{"compound": "MgCu2-type Fe₂Zr", "method": "r2SCAN0", "spin magnetic moment μS on the zirconium atom [μB]": 1.04, "spin magnetic moment μS on the iron atom [μB]": 3.19, "experiment": "ordered moment -0.32 μB (single crystal, for Zr, 4.2 K, polarized and unpolarized neutron diffraction), ordered moment 1.56 μB (MgCu2 type, for Fe)"}
{"compound": "cubic thallium cadmium sulfate", "method": "optB86b-vdW", "formation enthalpy [eV/atom]": -1.41}
{"compound": "EuGeKS₄", "space_group": "P2₁", "method": "r2SCAN0", "formation enthalpy [eV/atom]": -1.33}
{"compound": "sodium peroxide (Na₂O₂)", "space_group": "P-62m", "method": "RPBE", "theoretical minimum direct energy gap [eV]": 2.20}
{"compound": "monoclinic copper germanium sulfide", "space_group": "Cc", "method": "MS2", "formation enthalpy [eV/atom]": -0.28, "experiment": "formation enthalpy -214 kJ/mol (by electromotive force measurements)"}
{"compound": "potassium ferrite (KFeO₂)", "space_group": "Pbca", "method": "DFT-HSE06", "spin magnetic moment μS on the iron atom [μB]": 3.72, "experiment": "ordered moment 3.91 μB (for Fe, neutron powder diffraction)"}
{"compound": "Ni2VGa", "space_group": "Fm-3m", "method": "rev-vdW-DF2", "net spin moment [μ_B/atom]": 0.00}
{"compound": "mercury telluride (HgTe)", "space_group": "F-43m", "method": "LAK", "remark": "without LO-TO splitting", "highest-frequency Γ mode without LO–TO splitting [cm⁻¹]": 83, "experiment": "HgTe (zinc blende, F-43m): highest zone-centre phonon 116 cm⁻¹ (film, 1.5 K, resonant Raman scattering)"}
{"compound": "red bronze KMo3O9", "space_group": "C2/m", "system": "on the r2SCAN+U structure", "method": "B3LYP", "theoretical E_gap [eV]": 1.37}
{"compound": "BaO₁₂Sm₂Ti₄", "space_group": "Pm", "method": "DFT (LDA)", "unit cell dimension a [Å]": 12.037, "b lattice parameter [Å]": 7.520, "lattice parameter c [Å]": 22.037, "unit-cell angle β [degrees]": 90.33}
{"compound": "L12 Rh₃Zr", "method": "DFT-PBEsol", "bulk modulus B0 [GPa]": 239}
{"compound": "CeCu₂Si₂", "space_group": "I4/mmm", "method": "revTPSS", "average volume per atom [Å³/atom]": 15.8, "experiment": "volume 16.59 Å³/atom (198 K, diffraction)"}